DFT results

Task: estimate the PET-OMAD-S (machine-learned potential) result for Na2O in Pnma, #62 (uniaxial strain ε = +1% along [100]).
Answer: volume 13.3 Å³/atom
As measured, unstrained Na2O (Fm-3m) has a volume of 14.25 Å³/atom (diffraction).

Task: estimate the LDA result for Sb2Te3 in R-3m, #166.
Answer: bulk modulus 47 GPa
Measurements on Sb2Te3 (R-3m) find a bulk modulus of 36.1 GPa (alpha, rhombohedral, powder, equation of state from earlier experiments).

Task: estimate the GGA-PBE result for TiHfO4 in Pnc2, #30 ((001) biaxial strain, ε = +1.2%).
Answer: longest distance from O to its first shell of neighbours 2.246 Å and strain normal to the (001) plane -1.236 %

Q: What does r²SCAN give for Sn2Si4CGe5 in P1, #1 (under +3% shear between [001] and [010])?
A: The energy relative to the unstrained cell is 3.377 meV/atom and the shear stress is 1.703 GPa.